* TaScSb2Cl2 (P2/m, #10): PBE+D3(BJ) mean atomic volume 23.0 A^3/atom
* ordered CdSe0.5Te0.5 (R3m, #160): BLYP bulk elastic modulus 35 GPa
* AlGaZr4C2 (P-6m2, #187): DFT-LDA (remark: doubtful: it includes the strain energy of another functional's geometry) heat of formation -0.75 eV/atom
* α-cristobalite-like carbon dioxide, -3.6% biaxial strain in the (001) plane, other dimensions held: PBEsol+D3 CBM effective mass 1.02 m₀
* ordered Al0.75Ga0.25N (Pm-3m, #221), at 16 GPa: DFT (PBE) calculated lowest direct bandgap 2.528 eV [experimental value: Al0.75Ga0.25N (alloy, P63mc): band gap 5.2 eV (film, doped, 295 K, photoluminescence)]
* FeRuSc2O6 (R3, #146): r2SCAN meta-GGA mean atomic volume 11.0 A^3/atom
* NbHfCN (R3m, #160), +4.5% biaxial strain in the (0001) plane: PET-MAD-S 1.6 (machine-learned potential) total energy per atom referenced to zero strain 59.78 meV/atom, avg. in-plane stress (+ = tension) 18.01 GPa
* MoGeSi (I4mm), +2.4% biaxial strain in the (001) plane, other dimensions held: SCAN (remark: doubtful) average DOS within approximately ±0.2 eV of the Fermi level 0.071 states/eV per atom
* Y4HfZrO10 (Amm2), +2.25% biaxial strain in the (100) plane: DFT (PBE) mean atomic volume 16.2 A^3/atom
* Zr2CaBaO6 (Imm2, #44): DFT (PBEsol) mass density 5.493 g cm⁻³, mean nearest-neighbor separation 2.166 Å, cell length a 5.846 Å, unit-cell parameter b 8.133 Å, c-axis lattice parameter 5.797 Å, shortest distance between zirconium and a neighbouring atom 2.070 Å
* Zn4Cu4AsP3 (P-43m, #215), +1.5% biaxial strain in the (001) plane: DFT (PBEsol) average DOS within approximately ±0.4 eV of the Fermi level 0.098 states/eV per atom
* PtTaS4 (P2/m, #10): PBE+D3(BJ) mean atomic volume 19.1 A^3/atom